PtAuAg2 (Pmm2), neutral Ag vacancy (next to 6 Ag, 2 Au and 4 Pt), 32-atom cell / r2SCAN+D3(BJ)-ATM+SOC / D(E) averaged from about 0.4 eV below to about 0.4 eV above E_F 0.402 states/eV per atom
BaCoAuP (P4/nmm, tetragonal), (1 0 0) facet, 5.7-Å-thick slab / PBEsol+DMFT / largest persistent d-electron local moment in the paramagnet 0.220 Bohr magnetons / largest instantaneous d-electron local moment 1.379 Bohr magnetons / ratio of the quasiparticle effective mass to the band mass 1.228
Mg2SiO4 (Fddd) / r2SCAN+D3(BJ) / V/N 10 Å³ per atom; vs measured: Mg2SiO4 (Pnma): volume = 10.34 Å³/atom (296 K, diffraction)
ordered Mg0.75Cd0.25S (P-43m, cubic), substitutional Tl impurity at the Cd site, substituted fraction x = 1/8 / DFT (r2SCAN) / total spin magnetic moment of the cell 1 Bohr magnetons / largest atomic spin magnetic moment 0.219 Bohr magnetons
YAuAgAl (F-43m, cubic), neutral Ag on the Al site, 32-site supercell / hybrid DFT (HSE06) / D(E) averaged from about 0.4 eV below to about 0.4 eV above E_F 0.336 states/eV per atom
MnPdCu4 (F-43m, cubic), neutral Mn on the Pd site, 24-site supercell / DFT (PBEsol) / D(E) averaged from about 0.4 eV below to about 0.4 eV above E_F 0.536 states/eV per atom / spin polarization P close to the Fermi level -26.64 % / total spin magnetic moment of the cell 20.71 Bohr magnetons / largest atomic spin magnetic moment 3.896 Bohr magnetons
CuAg3Hg2Sn2S4Se4 (P1, triclinic) / GAM / calculated band gap E_g 0.0 eV
Hf2ZrTiTe8 (C2/m, monoclinic), two-dimensional crystal, 1-layer slab / HSE06+D3(BJ) / vacuum work function 4.8 eV
SrGe2P2 (R-3m, rhombohedral) / r2SCAN+rVV10 / formation energy -0.5 eV per atom
Mg3ZnAl3 (P63/m, hexagonal) / DFT (r2SCAN) / length of lattice vector a 7.899 Å / c 4.688 Å
Ge5Si (P-62m) / DFT (r2SCAN) / formation energy 0.0 eV per atom
MgCd3Se2Te2 (P3m1, trigonal), substitutional As impurity at the Se site (site 1 of 4), substituted fraction x = 1/12 / DFT (PBEsol) / energy of substitution 1.8 eV
Ag2HgSI2 (Cmc21, orthorhombic) / MGGAC / hole effective mass (harmonic mean over directions) 2.352 m_e
Ba3Zn3Ga (P-1, triclinic), substitutional Zr impurity at the Ba site (7-fold site), substituted fraction x = 1/12 / v2-sregTM / D(E) averaged from about 0.4 eV below to about 0.4 eV above E_F 0.817 states/eV per atom
KNaHg2Br6 (R-3, rhombohedral) / PET-MAD-S 1.6 (machine-learned potential) / V/N 36 Å³ per atom
TaNiAl2 (P4/mmm) / vdW-DF-C09 / calculated band gap E_g 0.0 eV
ordered Zn0.75Cd0.25S (Pm, monoclinic) / SevenNet-l3i5 (machine-learned potential) / mixing energy relative to CdS and ZnS in the R3m structure 15.11 meV/atom
La3ScZn4 (P4/mmm, tetragonal), (1 1 0) facet, 9.8-Å-thick slab / HSE03 / vacuum work function 3.0 eV
WFePt2 (P4/mmm, tetragonal) / r2SCAN+rVV10 (remark: doubtful: it includes the strain energy of another functional's geometry) / formation energy -0.3 eV per atom
Hf3Zr2C4N (R-3m, rhombohedral) / r2SCAN+D3(BJ)-ATM+SOC / D(E) averaged from about 0.4 eV below to about 0.4 eV above E_F 0.152 states/eV per atom
Au2AgSn (P4/mmm, tetragonal) / hybrid DFT (HSE06) / D(E) averaged from about 0.4 eV below to about 0.4 eV above E_F 0.261 states/eV per atom
Sr2MgZn (P4/mmm) / MACE-MPA-0 (machine-learned potential) / bulk modulus B_0 25 GPa
In2AlAs3 (C2, monoclinic), (1 0 0) facet, 18.9-Å-thick slab / DFT (r2SCAN) / γ_surf 0.7 J/m^2
K3Cu2O4 (Cmcm) / DFT (r2SCAN) / largest atomic spin magnetic moment 0.584 Bohr magnetons
Ti3NbGe5Si3 (P2), neutral Nb-on-Ge antisite (next to 8 Ge, 2 Nb, 1 Si and 3 Ti), 36-atom cell / DFT (r2SCAN) / D(E) averaged from about 0.4 eV below to about 0.4 eV above E_F 0.356 states/eV per atom
BaAg2Bi2 (P4/nmm, tetragonal), (1 0 0) facet, 4.9-Å-thick slab / DFT (PBEsol) / calculated band gap E_g 0.0 eV
ScCu9In2 (C2/m, monoclinic), neutral interstitial H, 36-site supercell / optB88-vdW / D(E) averaged from about 0.4 eV below to about 0.4 eV above E_F 0.440 states/eV per atom
Hg4PoTe3 (Pm-3m, cubic) / DFT (r2SCAN) / bulk modulus B_0 52 GPa
Sb2Ga2STeSe4 (Cm) / r2SCAN+D3(BJ) / V/N 25 Å³ per atom
Ba3Nb4O12 (Im-3m, cubic), substitutional Sr impurity at the Ba site, substituted fraction x = 1/6 / DFT (LDA) (remark: doubtful) / D(E) averaged from about 0.4 eV below to about 0.4 eV above E_F 0.172 states/eV per atom
Zr2Sn4S5ClSe6 (P3m1, trigonal), intermediate pair configuration / PET-MAD-S 1.6+D3(BJ) (machine-learned potential) / pair interaction energy (negative = attractive) 0.291 eV
HfZrTiTe6 (P3m1, trigonal) / optB88-vdW / D(E) averaged from about 0.4 eV below to about 0.4 eV above E_F 0.385 states/eV per atom